Simulation summary

[DFT-LDA] Ca3SeTe2 (P-3m1, #164), on the lattice of Ca3STe2: m_e* = 0.35 m_0
[HSE06 hybrid DFT] TiNb5NiPt (Pmm2, #25), +1.5% biaxial strain in the (100) plane, other dimensions held: computed band gap E_g = 0.00 eV
[GGA-PBEsol] LaYbH2O4 (Pm, #6), -2.4% biaxial strain in the (100) plane, other dimensions held: photon energy at which the absorption coefficient reaches 10 μm⁻¹ = 5.008 eV, reflectance at 589 nm = 12.35 %, n at 589 nm = 2.084, imaginary refractive index (589 nm) = 0.000, n at 193 nm = 2.453, imaginary refractive index (193 nm) = 0.867
[optB88-vdW] MoSnPt3Se10 (P3m1, #156): density of states within about 0.4 eV of the Fermi energy = 0.306 states/eV per atom
[MVS] Rh2CuNiAl2 (Cmcm, #63): density of states within about 0.4 eV of the Fermi energy = 0.545 states/eV per atom
[GGA-PBEsol] Ti3Ir (P4/mmm, #123): longitudinal sound velocity v_l (polycrystalline) = 5.399 km s⁻¹, isotropic aggregate V_S = 2.710 km s⁻¹, Debye temperature from elastic constants = 366.5 K; vs experiment: Ti3Ir (A15, Pm-3n): Debye temperature = 238 K
[SevenNet-l3i5 (machine-learned potential)] Nb2PtAl3 (P6_3/mmc, #194): volume = 15.8 Å³ per atom
[DFT-LDA] HfMnCoRh (F-43m) (remark: doubtful: it includes the strain energy of another functional's geometry): formation energy from the elements = -0.25 eV/atom
[r2SCAN meta-GGA] Sr2Ag2ZrSe4S (Cm, #8): formation energy from the elements = -1.46 eV/atom
[r2SCAN meta-GGA] Hf3Zr3PtSb2 (P-62m, #189), +1% biaxial strain in the (11-20) plane: strain perpendicular to the (11-20) plane = -0.779 %
[r2SCAN meta-GGA] MgTi3Ir2NiIn2 (Amm2, #38): density of states within about 0.2 eV of the Fermi energy = 0.450 states/eV per atom, Hill shear modulus = 61.21 GPa, Young's modulus (Voigt–Reuss–Hill average) = 161.7 GPa, Voigt-Reuss-Hill Poisson ratio ν_VRH = 0.321, longitudinal sound velocity v_l (polycrystalline) = 4.934 km s⁻¹, isotropic aggregate V_S = 2.534 km s⁻¹
[GGA-PBEsol] PdS (P6_3/mmc, #194): formation energy from the elements = -0.26 eV/atom; vs experiment: PdS (P42/m): formation enthalpy = -75 kJ/mol, or -0.39 eV/atom (298 K, thermochemical tables)
[HSE06 hybrid DFT] ordered CdSe0.125S0.375Te0.5 (C2, #5): computed E_g (direct) = 1.552 eV, orientationally averaged effective hole mass (harmonic average) = 0.311 m_0
[r2SCAN meta-GGA] ordered Mg0.25Cd0.75NbBi (Amm2, #38), on the lattice of MgCd3Hf4Bi4: average nearest-neighbor distance = 2.974 Å, avg. NN distance at the Nb site (12 neighbors) = 3.104 Å
[PET-OMat-S (machine-learned potential)] In3Ag2Co2Sb3 (P3m1, #156), -3.6% uniaxial strain along [1-100]: volume = 21.8 Å³ per atom
[HSE06+D3] AuCl3 (P2_1/c, #14), -1.5% uniaxial strain along [100]: a-axis length = 6.608 Å, cell length b = 11.21 Å, c = 6.689 Å, ρ = 4.465 g/cm3, average nearest-neighbor distance = 2.267 Å, shortest Cl–neighbor distance in the first coordination shell = 2.241 Å; vs experiment: AuCl3 (P21/c): a = 6.57, b = 11.04, c = 6.44 Å (X-ray cell quoted from Acta Cryst. 11, on the paper's own axes); unstrained AuCl3 (monoclinic, P21/c): density = 4.7 g/cm³ (298 K)
[HSE06+D3(BJ)] Sn3TiTeSe7 (Cm) (remark: doubtful: it includes the strain energy of another functional's geometry): formation energy from the elements = -0.54 eV/atom
[RPA@r2SCAN] HfTa3 (Fm-3m, #225) (remark: doubtful: it includes the strain energy of another functional's geometry): formation energy from the elements = 0.11 eV/atom
[AM05] MnNiSb2 (P-3m1) (remark: not the ground state; doubtful: it includes the strain energy of another functional's geometry): formation energy from the elements = -0.08 eV/atom
[HSE06 hybrid DFT] Ni4Cu5In3 (P3m1, #156): volume = 13.5 Å³ per atom
[PET-OMat-S (machine-learned potential)] CsAsCl6 (F-43m, #216), on the lattice of CsVCl6: bulk modulus B = 6 GPa
[PBEsol+SOC] Zr2Co3NiSi4 (P-4m2, #115): computed band gap E_g = 0.00 eV
[r2SCAN meta-GGA] La2FeO4 (Fmmm): ρ = 6.928 g/cm3, average nearest-neighbor distance = 2.146 Å, a-axis length = 5.433 Å, cell length b = 5.435 Å, c = 12.91 Å, avg. NN distance at the Fe site (4 neighbors) = 1.921 Å
[GGA-PBEsol] ordered Mg0.4Cd0.6S0.6Te0.4 (R3m, #160): Hill shear modulus = 15.20 GPa, Young's modulus (Voigt–Reuss–Hill average) = 41.28 GPa, C11 = 74.17 GPa, C12 = 37.05 GPa, C13 = 33.39 GPa